Calculated properties

compound & space group & system & functional & remark & result & experiment \\
\hline
TiTe₂ (titanium(IV) telluride) & R3̄m & - & SG4 & - & average DOS within approximately ±0.2 eV of the Fermi level 0.506 states/eV per atom; average Fermi velocity 4.108 10⁵ m/s & - \\
TiRuCN & Pmm2 & - & r2SCAN meta-GGA & - & average DOS within approximately ±0.2 eV of the Fermi level 0.579 states/eV per atom; average Fermi velocity 2.117 10⁵ m/s; direction-averaged Drude plasma frequency 3.111 eV; directionally averaged resistivity–mean free path product 15.75 10⁻¹⁶ Ω m² & - \\
IrPtNi₂Ge₂ & P4mm & - & DFT (PBEsol) & - & average DOS within approximately ±0.2 eV of the Fermi level 0.469 states/eV per atom; G_Hill 51.16 GPa; isotropic Young's modulus in the Voigt–Reuss–Hill (VRH) scheme 142.7 GPa; elastic stiffness c11 270.0 GPa; elastic stiffness c12 201.4 GPa; elastic stiffness c13 183.4 GPa & - \\
C38-type manganese aluminum germanide & - & +1% (110) biaxial strain & DFT-LDA & - & average DOS within approximately ±0.2 eV of the Fermi level 0.557 states/eV per atom; near-EF spin polarization -17.70 %; largest local magnetic moment (spin contribution) 2.138 μB; strain energy Es 2.142 meV/atom; half-trace of the in-plane stress tensor (compression negative) 2.780 GPa & unstrained MnAlGe (Cu2Sb type, P4/nmm): ordered moment 1.7 μB (for Mn, M(I) site) \\
Ta₃W & Cmcm & with the lattice vectors of V₃W & r2SCAN meta-GGA & - & average DOS within approximately ±0.2 eV of the Fermi level 0.763 states/eV per atom & - \\
Ni₅AsTe₂ & I4/mmm & - & DFT-LDA & - & average DOS within approximately ±0.2 eV of the Fermi level 0.738 states/eV per atom & - \\
Hf₂MnRh & P4/mmm & under uniaxial strain of +1.6% in the [110] direction, other dimensions fixed & DFT (PBEsol) & - & average DOS within approximately ±0.2 eV of the Fermi level 0.330 states/eV per atom; strain energy Es 3.605 meV/atom; uniaxial stress (tension positive) 4.438 GPa & - \\
CaAl₂Ge₂ & P3̄m1 & - & HSE06 hybrid DFT & - & average DOS within approximately ±0.2 eV of the Fermi level 0.041 states/eV per atom & - \\
ZrHf2CuN & P4/mmm & - & DFT-LDA & - & average DOS within approximately ±0.2 eV of the Fermi level 0.491 states/eV per atom & - \\
Pt₄ZnGe₂ & P4/mmm & - & HSE06 hybrid DFT & - & average DOS within approximately ±0.2 eV of the Fermi level 0.258 states/eV per atom & - \\
A15 V₃Au & - & +0.8% (110) biaxial strain & HSE06 hybrid DFT & - & average DOS within approximately ±0.2 eV of the Fermi level 0.763 states/eV per atom; strain energy Es 2.133 meV/atom; half-trace of the in-plane stress tensor (compression negative) 3.030 GPa & - \\
ordered Sn₀.₄Si₀.₄Ge₀.₂ & R3m & under uniaxial strain of -2.4% in the [0001] direction & PBEsol+SOC & - & average DOS within approximately ±0.2 eV of the Fermi level 0.053 states/eV per atom & - \\
Ba₂Zn₂SnAs & P6̄m2 & - & DFT (PBEsol) & - & average DOS within approximately ±0.2 eV of the Fermi level 0.758 states/eV per atom; G_Hill 20.68 GPa; isotropic Young's modulus in the Voigt–Reuss–Hill (VRH) scheme 53.25 GPa; elastic stiffness c11 67.32 GPa; elastic stiffness c12 29.92 GPa; elastic stiffness c13 31.46 GPa & - \\
FeCo₄Mn & P6/mmm & - & OFR2 & doubtful & average DOS within approximately ±0.2 eV of the Fermi level 0.896 states/eV per atom; near-EF spin polarization -43.12 %; largest local magnetic moment (spin contribution) 3.202 μB & - \\
TiWC & Cm & - & DFT (PBEsol) & - & average DOS within approximately ±0.2 eV of the Fermi level 0.416 states/eV per atom; G_Hill 142.5 GPa; isotropic Young's modulus in the Voigt–Reuss–Hill (VRH) scheme 364.2 GPa; Poisson's ratio (Hill) 0.278; longitudinal wave velocity of the polycrystalline aggregate 6.504 km s⁻¹; shear sound speed (polycrystalline) 3.606 km s⁻¹ & - \\
CaAl₃Zn & I4mm & - & DFT (PBEsol) & - & average DOS within approximately ±0.2 eV of the Fermi level 0.206 states/eV per atom; G_Hill 50.11 GPa; isotropic Young's modulus in the Voigt–Reuss–Hill (VRH) scheme 119.9 GPa; elastic stiffness c11 116.8 GPa; elastic stiffness c12 41.96 GPa; elastic stiffness c13 31.05 GPa & - \\
HfNb₃C₂P₂ & P3m1 & - & DFT (PBEsol) & - & average DOS within approximately ±0.2 eV of the Fermi level 0.244 states/eV per atom; G_Hill 151.0 GPa; isotropic Young's modulus in the Voigt–Reuss–Hill (VRH) scheme 371.8 GPa; elastic stiffness c11 381.5 GPa; elastic stiffness c12 121.5 GPa; elastic stiffness c13 167.2 GPa & - \\
HfFeIrIn & F4̄3m & -2.4% (110) biaxial strain & r2SCAN meta-GGA & - & average DOS within approximately ±0.2 eV of the Fermi level 0.152 states/eV per atom; average Fermi velocity 2.172 10⁵ m/s; strain energy Es 24.37 meV/atom; half-trace of the in-plane stress tensor (compression negative) -10.69 GPa & - \\
L12 Ni3Fe & Pm-3m & -1% uniaxial strain along [110] & DFT (PBEsol) & - & average DOS within approximately ±0.2 eV of the Fermi level 0.741 states/eV per atom; average Fermi velocity 2.971 10⁵ m/s; near-EF spin polarization -57.57 %; largest local magnetic moment (spin contribution) 2.862 μB; strain energy Es 0.988 meV/atom; uniaxial stress (tension positive) -3.168 GPa & unstrained Ni3Fe (Cu3Au type, Pm-3m): ordered moment 2.99 μB (for Fe, ordered state) \\
Lu₂RuAgC & P4/mmm & - & vdW-DF2 & - & average DOS within approximately ±0.2 eV of the Fermi level 0.488 states/eV per atom; G_Hill 50.68 GPa; isotropic Young's modulus in the Voigt–Reuss–Hill (VRH) scheme 131.0 GPa; elastic stiffness c11 184.7 GPa; elastic stiffness c12 34.93 GPa; elastic stiffness c13 55.79 GPa & - \\
ZrAu4Zn3 & P4/mmm & - & DFT (PBEsol) & - & average DOS within approximately ±0.2 eV of the Fermi level 0.491 states/eV per atom; G_Hill 26.08 GPa; isotropic Young's modulus in the Voigt–Reuss–Hill (VRH) scheme 73.67 GPa; elastic stiffness c11 187.2 GPa; elastic stiffness c12 91.27 GPa; elastic stiffness c13 138.4 GPa & - \\
Ni₅Pb & R32 & with the lattice vectors of Pd₅Pb & PBEsol+SOC & - & average DOS within approximately ±0.2 eV of the Fermi level 1.830 states/eV per atom; largest local magnetic moment (spin contribution) 0.500 μB; largest absolute orbital contribution to an atom's magnetic moment 0.067 μB & - \\
HfMnAuRh & F4̄3m & with the lattice vectors of HfMnRuRh & r2SCAN meta-GGA & - & average DOS within approximately ±0.2 eV of the Fermi level 0.574 states/eV per atom; average Fermi velocity 5.956 10⁵ m/s; near-EF spin polarization -17.50 %; largest local magnetic moment (spin contribution) 4.136 μB & - \\
Sr₂Cu₂NiO₂Se₂ & I4/mmm & - & PBEsol+SOC & - & average DOS within approximately ±0.2 eV of the Fermi level 0.498 states/eV per atom; largest local magnetic moment (spin contribution) 0.492 μB; largest absolute orbital contribution to an atom's magnetic moment 0.093 μB & ordered moment 1.31 μB (for Ni, 5 K, powder neutron diffraction) \\